Crystal	Space group	Case	experiment	Method	Result
Al5C3N	P6_3mc, No. 186	-	volume = 11.22 Å³/atom (diffraction)	PBEsol	V/N 11.3 Å^3/atom
Ni2AsSb	P-6m2	at 2 GPa	-	PBEsol	dilatation ΔV/V -1.346 %
TiO2	P3_121, No. 152	constrained to the GeO2 lattice	unstrained TiO2 (I41/amd): optical gap = 3.2 eV (the edge, not the first allowed direct transition, at room temperature, by optical absorption)	HSEsol	calculated electronic band gap 5.12 eV
Al2GaInP4	Pm, No. 6	[010] axis strained uniaxially by +1.5%	-	LDA	calculated min. direct gap 1.327 eV